Calculated properties

crystal & space group & system & functional & remark & result & observed \\
\hline
KNa2Au3P2 & R-3m & As substituting for P, 1 in 16 & PET-OMat-S (machine-learned potential) & - & substitution energy 0.07 eV & - \\
intermetallic Mg2Sn5 (101) & #127 & thickness t = 7.7 Å & PET-MAD-S 1.6 (machine-learned potential) & - & surface energy 0.57 J/m² & - \\
MoRu5Co & P3m1 & Cu substituting for Ru (site 4 of 10), 10% Cu & PBEsol & - & density of states within about 0.4 eV of the Fermi level 1.000 states/eV per atom; spin polarisation near the Fermi level -0.53 %; largest spin moment on one atom 0.999 μB & - \\
intermetallic Ca2Pt2In3Sn & #8 & - & PBEsol & - & density of states within about 0.4 eV of the Fermi level 0.371 states/eV per atom & - \\
ordered Mg0.375Cd0.125Zn0.5S & #8 & neutral copper at an interstitial site (Cu(i)), supercell of 32 atoms & r²SCAN & doubtful: the moment doesn't fit the electron count, so bands are partly filled on this k-mesh & net spin moment of the cell 0.778 μB; largest spin moment on one atom 0.129 μB & - \\
ordered Mg0.5Hg0.25Zn0.25Se (100) & #121 & thickness t = 5.9 Å & HSEsol & - & electron affinity 4.85 eV & - \\
Sr4AlGa5 & Amm2 & - & PET-OMAD-S (machine-learned potential) & - & bulk modulus 34 GPa & - \\
B5CGa6Nb12 & #162 & - & BEEF-vdW & doubtful & energy of mixing from Nb2GaC and Nb2GaB in the P63/mmc structure -9.212 meV/atom & - \\
Li3SbO4 (lithium orthoantimonate) & #13 & - & SevenNet-l3i5 (machine-learned potential) & - & volume 9.9 Å³ per atom & volume = 9.49 Å³/atom (293 K, diffraction) \\
intermetallic RuNi4 (001) & #71 & thickness t = 6.2 Å & r2SCAN-L & doubtful: it includes the strain energy of another functional's geometry & surface energy 2.24 J/m² & - \\
Sr2AlNbO6 (strontium aluminum niobate) & #225 & substitutional platinum on the niobium site (Pt(Nb)), 1 out of 4 & mBJ & - & net spin moment of the cell 1 μB; largest spin moment on one atom 0.401 μB & - \\
As2Ga7P3Sb2 & #1 & neutral antimony monovacancy (V(Sb)) (site 1 of 2), 28-site supercell, all Δμ = 0 relative to the elemental phases & r²SCAN & - & defect formation energy 3.08 eV & - \\
Y4Sc3InN8 & R3m & neutral Y vacancy (site 4 of 4), 48-atom cell & HSE06 & doubtful: the moment doesn't fit the electron count, so bands are partly filled on this k-mesh & calculated widest gap near the Fermi level 1.252 eV; calculated gap between filled and empty levels 0.000 eV; net spin moment of the cell 1.889 μB; largest spin moment on one atom 0.340 μB & - \\
TiNbN2 (titanium niobium nitride) & #10 & neutral niobium monovacancy (V(Nb)) (site 1 of 2), supercell of 24 atoms & vdW-DF-C09 & - & density of states within about 0.4 eV of the Fermi level 0.374 states/eV per atom & - \\
Ag2CdS2Se2Sn & #1 & - & r²SCAN & - & energy of formation -0.40 eV per atom & - \\
A15 AuTi3 & - & substitutional vanadium on the gold site, 1 out of 8 & PBEsol & - & substitution energy 2.17 eV & - \\
RbAg3Te2 & C2/m & - & MACE-MPA-0 (machine-learned potential) & - & volume 38.3 Å³ per atom & - \\
CuNb2O6 (copper niobate) & #2 & (100) slab, thickness t = 14.6 Å & PBEsol+U & not the ground state & ionization potential 6.55 eV & - \\
EuVO4 (europium orthovanadate) & - & thin film exposing the (001) face, approximately 11 Å thick & HSEsol & - & ionization potential 8.24 eV & - \\
RhPdAs & P-62m & (10-10) surface, 22.3 Å film & HSE06 & - & density of states within about 0.2 eV of the Fermi level 0.201 states/eV per atom & - \\
Au4Ga2InMgY8 & #10 & - & PET-MAD-S 1.6 (machine-learned potential) & - & elastic Debye temperature 195.8 K & - \\
ScS & P63/mmc & (10-10) surface, 6.1 Å film & r²SCAN & - & work function 3.62 eV & - \\
Si (silicon) & #11 & (010) slab, H-capped slab of thickness 5.8 Å & PBEsol & - & ionization potential 5.27 eV & - \\
GdNi4As2 & P42/mnm & - & PBEsol+DMFT & - & largest lasting moment of a d shell in the paramagnet 0.098 μB; largest instantaneous moment of a d shell 1.002 μB; mass enhancement of the quasiparticles 1.435 & - \\